Y₂GaN₃ [I4/mmm] was studied in r2SCAN, where its electron effective mass m* equals 0.31 mₑ.
Within LDA, CdSe [Fm-3m] (started as rocksalt) is found to have a V/N of 21.4 Å³/atom. Experimentally, CdSe (P63mc) has a volume of 28.05 Å³/atom (diffraction).
Within PBE, MoSi2-type Hf₂Cu [I4/mmm] (uniaxial strain ∥ [001]: +2.4%) is found to have a V/N of 19.0 Å³/atom. In experiments on unstrained Hf2Cu (I4/mmm), the volume is 18.64 Å³/atom (diffraction).
Ge₂SnSiO₈ [Pmmm] was studied in PBEsol, where its static k value equals 17.3.
Within PET-OMAD-S (machine-learned potential), TiW₂Ge₃Si₃ [Cm] is found to have a B0 of 169 GPa.
Within MACE-MPA-0 (machine-learned potential), SnGeO₄ [Cmmm] (+1.5% shear deformation between [100] and [001]) is found to have a strain energy of 1.068 meV/atom and a shear stress of 2.050 GPa.
AlBN₂ [P3̄m1] (6 GPa) was studied in PBE+D3(BJ), where its lattice constant a equals 2.848 Å, its length of lattice vector c equals 12.10 Å, its D_calc equals 2.572 g cm⁻³, its nearest-neighbor distance averaged over all atoms equals 1.644 Å, its d_min(Al–first shell) equals 1.644 Å and its maximum distance from Al to its first-shell neighbors equals 1.644 Å.
TlGaSeTe [P4mm] (6 GPa) was studied in LDA, where its DOS near EF (about ±0.2 eV) equals 0.400 states/eV per atom and its Fermi-surface average of vF equals 8.416 10⁵ m/s.
Ge15Si [P3m1] was studied in SCAN, where its V/N equals 22.5 Å³/atom.
ScAlP2 [P3m1] (at 2 GPa) was studied in r2SCAN, where its calculated VBM–CBM gap equals 1.95 eV.
tetragonal potassium hexachlorostannate (under biaxial strain of +1.2% in the (001) plane) was studied in PBE, where its ε⊥ (normal to the (001) plane) equals -1.052 %.
Within BKS (force field), fluorite-type SiO2 [Fm-3m] is found to have an E − E(P43212) of 749.7 meV/atom.
AuBiIn [F-43m] was studied in PET-OMAD-S (machine-learned potential), where its lowest zone-center optical phonon frequency (negative if imaginary) equals 91.87 1/cm.
MoMn [Cmmm] was studied in LAK (remark: doubtful), where its net spin moment equals 1.16 Bohr magnetons per atom.
Within PBEsol, TiCo2 [P63/mmc] is found to have a D_calc of 7.759 g cm⁻³, a nearest-neighbor distance averaged over all atoms of 2.434 Å, a lattice constant a of 4.653 Å, a length of lattice vector c of 7.566 Å and an avg. NN distance at the Ti site (16 neighbors) of 2.753 Å.
Within PBEsol, zirconium titanate (ZrTiO₄) [Pmma] (under biaxial strain of -1.5% in the (001) plane) (remark: without LO-TO splitting) is found to have a highest Γ-point phonon frequency of 706 1/cm. As measured, unstrained ZrTiO4 (alloy, Pbcn) has a highest zone-centre phonon of 799 cm⁻¹ (Raman spectroscopy).
Within LDA, Re2S3Se [P3m1] is found to have a DOS near EF (about ±0.2 eV) of 0.765 states/eV per atom, an arithmetic mean of the Voigt and Reuss shear moduli of 37.49 GPa, a Young's modulus (Voigt–Reuss–Hill average) of 92.18 GPa, an elastic stiffness coefficient c11 of 131.0 GPa, an elastic stiffness coefficient c12 of 18.16 GPa and an elastic stiffness coefficient c13 of 35.37 GPa.
Within r2SCAN, Sc₂InAl₂N₅ [Immm] (uniaxial strain ∥ [100]: -3%) is found to have a maximum distance from Sc to its first-shell neighbors of 2.266 Å and an average lateral strain of 0.644 %.
GaB₅N₅As [P3m1] was studied in r²SCAN+rVV10, where its D_calc equals 3.931 g cm⁻³, its nearest-neighbor distance averaged over all atoms equals 1.679 Å, its lattice constant a equals 2.606 Å, its length of lattice vector c equals 19.30 Å and its avg. NN distance at the As site (3 neighbors) equals 2.271 Å.
tetragonal perovskite lead titanate (under biaxial strain of +1% in the (110) plane) was studied in PBE (remark: doubtful: it relaxed to a cell whose proportions differ from the given one's by over 8%), where its calculated minimum direct energy gap equals 2.787 eV.
Co₂Cu₂InTl [P6̄m2] was studied in PET-OMat-S (machine-learned potential), where its V/N equals 15.1 Å³/atom.
chromium(III) telluride (Cr₂Te₃) [R3̄] (uniaxial strain ∥ [0001]: +1.2%) was studied in PBEsol, where its V/N equals 23.1 Å³/atom. As measured, unstrained Cr2Te3 (P-31c) has a volume of 24.27 Å³/atom (diffraction).
Within LDA, W2Ir3Co3 [Amm2] is found to have a net spin moment of 0.00 Bohr magnetons per atom.
Within GFN1-xTB (tight binding), In₃Ga₂AlN₆ [Cm] is found to have a B0 of 87 GPa.